Calculated properties

compound  space group  case  measured  functional  remark  result
ordered Cd0.2Hg0.8Se  No. 160  -  -  DFT (PBEsol)  -  formation energy -0.27 eV per atom
Mg2MnVF10  No. 14  -  -  PBE+U  -  formation energy -3.34 eV per atom
rhodochrosite (manganese carbonate)  -  -  volume = 10.29 Å³/atom (295 K, diffraction)  r2SCAN meta-GGA  not the ground state  atomic volume 10.4 Å³/atom
PdNi3Sn4  No. 6  biaxial ε_∥ = +3%, (100) plane  -  DFT (PBE)  -  DOS within ~0.2 eV of E_F 0.365 states/eV per atom
wurtzite cadmium selenide  No. 186  biaxial ε_∥ = -0.8%, (0001) plane  -  PW91  -  lowest optical phonon frequency at Γ (imaginary shown as negative) 30.27 cm^-1
LaPdInO4  No. 107  at p = 16 GPa  -  DFT (PBE)  -  atomic volume 12.5 Å³/atom
Sn4S5Se3  Cm  at 4 GPa  -  PBE+D3(BJ)  -  first-shell Se bond distance (max.) 2.681 Å; change in cell volume -9.027 %
CrCo3  No. 166  -  -  DFT (PBE)  -  density ρ 8.695 g cm⁻³; mean distance to the closest neighbouring atom 2.485 Å; unit-cell edge length a 2.489 Å; c-axis length 24.44 Å; ⟨d_NN⟩ (Co site, 12-fold coordination) 2.489 Å
VNbO4  No. 115  -  -  WC  doubtful  DOS within ~0.2 eV of E_F 0.294 states/eV per atom; spin polarization ratio near the Fermi energy 84.68 %
ordered Hf1.5Ti0.5N  No. 9  -  -  DFT-LDA  -  DOS within ~0.4 eV of E_F 0.486 states/eV per atom
Si2CGe  P-4m2  +1% biaxial strain in the (001) plane  -  PBE+D3(BJ)  without LO-TO splitting  ω_max(Γ) 612 cm^-1
ZrS (zirconium monosulfide)  No. 194  -  -  r2SCAN meta-GGA  without LO-TO splitting  ω_max(Γ) 318 cm^-1
Si4Ge3C  No. 215  biaxial ε_∥ = -1.5%, (001) plane  -  PET-MAD-S 1.6 (machine-learned potential)  -  atomic volume 17.7 Å³/atom
ferberite (iron tungstate)  No. 13  under uniaxial strain of -2% in the [001] direction  unstrained FeWO4 (P2/c): ordered moment = 4.75 μB (for Fe, 30 K, neutron powder diffraction)  DFT (PBEsol)  -  DOS within ~0.4 eV of E_F 0.454 states/eV per atom; spin polarization ratio near the Fermi energy -99.50 %; highest spin moment of any atom 3.535 Bohr magnetons; strain energy per atom 3.025 meV per atom; uniaxial tensile stress (negative in compression) -4.359 GPa
GaAlO3  No. 221  -  -  DFT (PBE)  -  DOS within ~0.2 eV of E_F 0.454 states/eV per atom
Sr2AgCrO4  No. 123  -  -  DFT (PBE)  not the ground state  DOS within ~0.2 eV of E_F 0.231 states/eV per atom; spin polarization ratio near the Fermi energy 75.41 %; highest spin moment of any atom 2.993 Bohr magnetons
Al4TaC4  No. 164  -  -  RPBE  doubtful: it includes the strain energy of another functional's geometry  formation energy -0.24 eV per atom
Bi2YAlO6  P4/mmm  -  -  DFT (PBEsol)  -  density ρ 7.934 g cm⁻³; mean distance to the closest neighbouring atom 2.099 Å; unit-cell edge length a 4.099 Å; c-axis length 7.847 Å; ⟨d_NN⟩ (Y site, 6-fold coordination) 2.089 Å
fluorite-type lutetium dihydride  -  -  volume = 10.62 Å³/atom (diffraction)  r2SCAN meta-GGA  -  atomic volume 10.4 Å³/atom
bcc iron  -  at p = 8 GPa  Fe (Im-3m) at ambient pressure: saturation moment per atom = 2.22 μB (from saturation magnetisation)  RPBE  -  magnetic moment 2.21 Bohr magnetons per atom
ordered W0.5Mo0.5Se1.5Te0.5  -  2D form, uniaxial strain of +0.75% parallel to the shortest primitive vector  -  HSE06@PBE  doubtful  conduction band minimum below the vacuum level 3.53 eV
TiSn2S3Se3  -  2D form, uniaxial strain of -1% parallel to the shortest primitive vector  -  HSE06 hybrid DFT  doubtful  conduction band minimum below the vacuum level 5.73 eV
ordered MoSe1.75S0.25  -  2D form, in-plane ε_xx = ε_yy = +2%  -  PW91  -  hole effective mass m_h* harmonically averaged over directions 0.604 m0
NbMo3C2N2  No. 156  (0001)-plane biaxial strain: +3.6%, cell clamped out of plane  -  DFT (PBEsol)  -  calculated band gap 0.00 eV
IrCo2Pt  No. 12  (001)-plane biaxial strain: +2%, cell clamped out of plane  -  DFT (PBEsol)  -  calculated band gap 0.00 eV
CaTaO3  No. 221  -  -  MACE-MPA-0 (machine-learned potential)  -  v_L (polycrystal) 6.259 km/s; polycrystalline shear wave velocity 2.873 km/s; Debye temperature from elastic constants 410.0 K
CuO (cupric oxide)  No. 131  biaxial ε_∥ = +1.2%, (001) plane  -  DFT (PBEsol)  -  DOS within ~0.2 eV of E_F 0.539 states/eV per atom; avg. Fermi velocity v_F 3.095 10⁵ m/s; strain energy per atom 1.606 meV per atom; mean in-plane stress σ_∥ (positive = tensile) 2.304 GPa
LuTaO4 (lutetium tantalate)  No. 65  -  LuTaO4 (P2/c): volume = 11.92 Å³/atom (diffraction)  r2SCAN meta-GGA  -  atomic volume 12.9 Å³/atom
YFe3  No. 166  (0001)-plane biaxial strain: +2%, cell clamped out of plane  unstrained YFe3 (R-3m): ordered moment = 1.77 μB (polycrystal, for Fe, 2 K, mean over Fe sites)  DFT (PBEsol)  -  DOS within ~0.4 eV of E_F 1.038 states/eV per atom; spin polarization ratio near the Fermi energy -12.07 %; highest spin moment of any atom 2.054 Bohr magnetons; strain energy per atom 9.739 meV per atom; mean in-plane stress σ_∥ (positive = tensile) 5.074 GPa
ordered Sn0.2Si0.8C  No. 156  biaxial ε_∥ = -3.6%, (0001) plane  -  GFN1-xTB (tight binding)  without LO-TO splitting  ω_max(Γ) 905 cm^-1
calcite-type sodium nitrate  -  at p = 6 GPa  NaNO3 (R-3c) at ambient pressure: volume = 12.48 Å³/atom (293 K, diffraction)  PET-OMat-S (machine-learned potential)  -  atomic volume 11.2 Å³/atom
δ′-niobium nitride  No. 194  -  NbN (phase not stated): Debye temperature = 309 K  PET-OMat-S (machine-learned potential)  -  Debye temperature from elastic constants 699.8 K